First-principles data

[PBE+U] CrFe3O6 (R3): largest atomic moment = 3.83 μB, magnetisation = 0.00 T, lead of parallel spins over the best other order = -194 meV per magnetic atom
[r²SCAN] Ni2CeSb2 (P4/nmm) (remark: the magnetic order is undecided): largest atomic moment = 0.99 μB, magnetisation = 0.00 T, size of the spin polarisation at Fermi level = 0.0 %, lead of parallel spins over the best other order = -3 meV per magnetic atom
[r²SCAN] Ni3Li5O8 (Cm): largest atomic moment = 1.35 μB, magnetisation = 0.00 T, lead of parallel spins over the best other order = -77 meV per magnetic atom
[r²SCAN] FeMnGe (P4/nmm): largest atomic moment = 3.30 μB, magnetisation = 1.58 T, size of the spin polarisation at Fermi level = 15 %, lead of parallel spins over the best other order = 12 meV per magnetic atom
[r2SCAN+U] Co2AsO6 (Pnnm): largest atomic moment = 0.15 μB, magnetisation = 0.14 T, size of the spin polarisation at Fermi level = 100 %, lead of parallel spins over the best other order = 14 meV per magnetic atom
[r2SCAN+U] VCr2O6 (P2_1): largest atomic moment = 2.12 μB, magnetisation = 0.67 T, size of the spin polarisation at Fermi level = 100 %, lead of parallel spins over the best other order = 14 meV per magnetic atom
[r²SCAN] CoBa2As2 (C2/m): largest atomic moment = 2.08 μB, magnetisation = 0.00 T, lead of parallel spins over the best other order = -48 meV per magnetic atom
[r2SCAN+U] Cs2NiPdF6 (P4/mmm): largest atomic moment = 1.72 μB, magnetisation = 0.00 T, lead of parallel spins over the best other order = -166 meV per magnetic atom
[r²SCAN] Fe2Zr3Ge3 (Cmcm): largest atomic moment = 2.40 μB, magnetisation = 0.37 T, size of the spin polarisation at Fermi level = 2 %, lead of parallel spins over the best other order = 32 meV per magnetic atom
[r2SCAN+rVV10] NiICl (I4/m): largest atomic moment = 1.47 μB, magnetisation = 0.00 T, lead of parallel spins over the best other order = -37 meV per magnetic atom
[r2SCAN+U] Ni2Cs3F7 (Cmmm): largest atomic moment = 1.74 μB, magnetisation = 0.00 T, lead of parallel spins over the best other order = -33.9 meV per magnetic atom
[r2SCAN+rVV10] EuRbS2 (R-3m) (remark: the magnetic order is undecided): largest atomic moment = 6.31 μB, magnetisation = 0.61 T, size of the spin polarisation at Fermi level = 100 %, lead of parallel spins over the best other order = 0.0 meV per magnetic atom
[PBE] Mn3S16 (P-1): largest atomic moment = 2.71 μB, magnetisation = 0.00 T, lead of parallel spins over the best other order = -8 meV per magnetic atom
[r²SCAN] L12 Pd3Fe: largest atomic moment = 3.57 μB, magnetisation = 0.90 T, size of the spin polarisation at Fermi level = 48 %, lead of parallel spins over the best other order = 87 meV per magnetic atom; vs observed: ordered moment 3 μB (for Fe, atomically ordered, neutron diffraction), saturation moment per atom 1.1 μB (magnetic induction)
[r²SCAN] Fe2MnBa3O9 (P-6m2): largest atomic moment = 3.71 μB, magnetisation = 0.00 T, lead of parallel spins over the best other order = -30 meV per magnetic atom
[r²SCAN] FeCsSe2 (Ima2): largest atomic moment = 3.42 μB, magnetisation = 0.00 T, lead of parallel spins over the best other order = -499 meV per magnetic atom
[r2SCAN+rVV10] MnCuOF2 (C2/m): largest atomic moment = 3.87 μB, magnetisation = 0.00 T, lead of parallel spins over the best other order = -19 meV per magnetic atom
[r2SCAN+U] FeKO2 (I-42d): largest atomic moment = 3.68 μB, magnetisation = 0.00 T, lead of parallel spins over the best other order = -304.9 meV per magnetic atom; vs observed: FeKO2 (Pbca): ordered moment 3.91 μB (for Fe, neutron powder diffraction)
[r2SCAN+U] CsMnVO4 (I-4): largest atomic moment = 3.94 μB, magnetisation = 0.00 T, lead of parallel spins over the best other order = -5.8 meV per magnetic atom
[r2SCAN+U] Mn2CoNiO6 (R3): largest atomic moment = 2.58 μB, magnetisation = 0.12 T, lead of parallel spins over the best other order = -59 meV per magnetic atom
[r2SCAN+U] PtNiF6 (R-3): largest atomic moment = 1.74 μB, magnetisation = 0.24 T, lead of parallel spins over the best other order = 1 meV per magnetic atom; vs observed: saturation moment per atom 0.136 μB (LiSbF6 type, 4.2 K, magnetization vs 1/H)
[r2SCAN+U] CoLaO2 (R-3m): largest atomic moment = 1.80 μB, magnetisation = 0.00 T, lead of parallel spins over the best other order = -8 meV per magnetic atom
[PBE+U] Fe3Hg2O2F7 (C2/m): largest atomic moment = 4.00 μB, magnetisation = 0.00 T, lead of parallel spins over the best other order = -158 meV per magnetic atom
[r2SCAN+rVV10] Ni2NaTeO6 (R3): largest atomic moment = 1.62 μB, magnetisation = 0.00 T
[r2SCAN+U+rVV10] Ni3Mg4O8 (I4/mmm): largest atomic moment = 1.65 μB, magnetisation = 0.00 T, lead of parallel spins over the best other order = -130 meV per magnetic atom
[r2SCAN+U] WFeBa2O6 (I4/mmm): largest atomic moment = 3.45 μB, magnetisation = 0.00 T, lead of parallel spins over the best other order = -9 meV per magnetic atom; vs observed: WFeBa2O6 (I4/m): ordered moment 3.49 μB (for Fe, 10 K, neutron powder diffraction)
[r²SCAN] LaBiIrO6 (Pc): largest atomic moment = 0.76 μB, magnetisation = 0.00 T, lead of parallel spins over the best other order = -180 meV per magnetic atom
[PBE] FeTc2Sb (Fm-3m): largest atomic moment = 2.75 μB, magnetisation = 0.00 T, size of the spin polarisation at Fermi level = 0.0 %, lead of parallel spins over the best other order = -21 meV per magnetic atom
[r2SCAN+U] VCsF3 (R-3m): largest atomic moment = 2.31 μB, magnetisation = 0.00 T, lead of parallel spins over the best other order = -54 meV per magnetic atom
[r²SCAN] Mn2Cu3ZnAl2 (P-4m2): largest atomic moment = 3.76 μB, magnetisation = 0.85 T, size of the spin polarisation at Fermi level = 5 %, lead of parallel spins over the best other order = 117 meV per magnetic atom
[PBE] TiFeAs (Pnma): largest atomic moment = 0.50 μB, magnetisation = 0.00 T, size of the spin polarisation at Fermi level = 0.0 %, lead of parallel spins over the best other order = -3 meV per magnetic atom
[r²SCAN] ReRb2F6 (Fm-3m): largest atomic moment = 1.46 μB, magnetisation = 0.00 T, lead of parallel spins over the best other order = -1 meV per magnetic atom